With vdW-DF, we obtain for MoPt (Pmma) (remark: doubtful: the average over energy may be far from the value at the Fermi level itself, and can even change the other way) an average DOS within approximately ±0.2 eV of the Fermi level of 0.800 states/eV per atom.
Calculations on SiC (P3m1, #156) (at p = 5 GPa) with DFT-PBEsol yield a volume per atom of 10 Å3/atom. When SiC (27-layer polytype, R3m) at ambient pressure is measured, the volume is 10.34 Å³/atom (diffraction).
Calculations on VNb2N3 (P-6m2) with DFT-PBEsol yield an average DOS within approximately ±0.2 eV of the Fermi level of 0.145 states/eV per atom, a free-carrier plasma energy averaged over all directions of 1.713 eV, a free-carrier plasma energy in the ab plane of 1.880 eV, a Drude ħω_p (c-axis component) of 1.315 eV, a product of resistivity and electron mean free path, averaged over directions of 49.88 10⁻¹⁶ Ω m² and a basal-plane ρλ of 40.85 10⁻¹⁶ Ω m².
With DFT-PBEsol, we obtain for ordered Hf0.5Ti0.5Si (P4/mmm, #123) a resistivity ρ at 300 K of 56 μΩ·cm.
With DFT (LDA), we obtain for InB3P4 (I-42m, #121) an enthalpy of formation of -0.1 eV per atom.
With r2SCAN+D3(BJ), we obtain for rutile GeO2 (P42/mnm, #136) (at p = 6 GPa) a computed energy band gap of 2.7 eV. Measurements on GeO2 (rutile, P42/mnm) at ambient pressure find a band gap of 4.68 eV (10 K, optical absorption).
Calculations on rock-salt RbH with HSE06@PBE yield a computed E_g^dir of 3.825 eV. Experimentally, it has an optical gap of 4.91 eV (at an unstated temperature, by optical transmission).
With DFT-PBEsol, we obtain for blue gold (In2Au) (under uniaxial strain of -1% in the [110] direction) a resistivity ρ at 300 K of 8 μΩ·cm. Measurements on unstrained In2Au (Fm-3m) find a resistivity of 6.3 μΩ cm (273 K).
Calculations on LiF (lithium fluoride) (+1% biaxial strain in (111), no Poisson relaxation) with SCAN yield an electron effective mass m* of 0.86 mₑ.
With PET-OMat-S (machine-learned potential), we obtain for InBN2 (P-4m2, #115) ((001) in-plane biaxial strain of -2%) a volume per atom of 10 Å3/atom.
Calculations on Rb2PtC2 (rubidium platinum carbide) (P-3m1, #164) with PET-OMAD-S (machine-learned potential) yield a G_VRH of 17.57 GPa, a Young's modulus E in the Hill approximation of 46.02 GPa, an elastic constant C11 of 39.05 GPa, an elastic constant C12 of 19.61 GPa, an elastic constant C13 of 9.42 GPa and an elastic constant C33 of 316.9 GPa.
Calculations on YGaN2 (yttrium gallium nitride) (P3m1, #156) (-3% biaxial strain in (0001), no Poisson relaxation) with DFT-PBE yield an electron effective mass m* of 0.16 mₑ.